## calcium- and tantalum-codoped wurtzite AlN, with 33.3% and 16.7% of cation sites occupied, respectively, fully relaxed Al24Ca16Ta8N48 supercell, one special quasi-random structure
LDA results
remark: not checked against measurements
lattice constant a: 3.403 Å
lattice constant c: 4.994 Å

## wurtzite Al0.75Sc0.25N with O on 6.25% of the anion sites and compensating vacancies on 2.08% of the cation sites, (0001) film at +3% biaxial strain, one quasi-random Al35Sc12N45O3 cell
PBEsol results
remark: not checked against measurements
lattice constant a: 3.325 Å
lattice constant c: 4.814 Å

## h-BN-like AlN with 33.3% Y substitution on the cation sublattice, layers constrained to be planar, fully relaxed Al32Y16N48 supercell, one special quasi-random structure
LDA results
remark: not checked against measurements
lattice constant a: 3.503 Å
lattice constant c: 4.475 Å

## HfO2 in the polar orthorhombic Pca2_1 structure doped with Sn at 3.12% of cation sites and containing uncompensated O vacancies at 1.56% of O sites, fully relaxed Hf31SnO63 supercell, one special quasi-random structure
LDA results
remark: not checked against measurements
lattice constant a: 5.191 Å
lattice constant b: 4.969 Å
lattice constant c: 5.008 Å

## polar orthorhombic ZrO2 (space group 29) with a cation-site Ti fraction of 12.5%, (001) layer biaxially strained by -2%, one Zr28Ti4O64 quasirandom cell, no configurational averaging
PBEsol results
remark: not checked against measurements
lattice constant a: 5.136 Å
lattice constant b: 4.907 Å
lattice constant c: 5.103 Å

## h-BN-like GaN with 16.7% Y substitution on the cation sublattice, layers constrained to be planar, Ga40Y8N48 SQS supercell, one configuration, coherent with wurtzite (0001) at -2% biaxial strain
r²SCAN results
remark: not checked against measurements
lattice constant a: 3.226 Å
lattice constant c: 5.781 Å

## Zr2Ni2Sn (P4/mbm)
RPBE results
remark: the lattice has imaginary phonons at 295 K in one or more functionals
lattice constant a: 7.1816 Å
lattice constant c: 3.448 Å
lab value: a = 7.066, c = 3.414 Å (diffraction)

## rutile-type TiO2, (100) film clamped to the lattice of SnO2, space group Pnn2, the ideal rutile cell's axes
LDA results
remark: not checked against measurements
lattice constant a: 4.293 Å
lattice constant b: 4.724 Å
lattice constant c: 3.192 Å
volume per formula unit: 32.37 Å³

## layered hexagonal (held flat) AlN with In on 8.33% of the cation sites, clamped to the wurtzite phase's (0001) plane at -2% biaxial strain, one quasi-random Al44In4N48 cell
PBEsol results
remark: not checked against measurements
lattice constant a: 3.083 Å
lattice constant c: 4.659 Å

## w-AlN, at the equilibrium lattice parameters
HSE06 results
lattice constant a: 3.105 Å
lattice constant c: 4.968 Å

## CrB-type vanadium monoboride
RPBE results
lattice constant a: 3.0649 Å
lattice constant b: 8.0805 Å
lattice constant c: 2.9843 Å
lab value: a = 3.1, b = 8.17, c = 2.98 Å (diffraction, on the paper's own axes)

## zinc- and hafnium-codoped wurtzite AlN, with 8.33% and 8.33% of cation sites occupied, respectively, fully relaxed Al40Zn4Hf4N48 supercell, one special quasi-random structure
HSE06 results
remark: not checked against measurements
lattice constant a: 3.166 Å
lattice constant c: 5.003 Å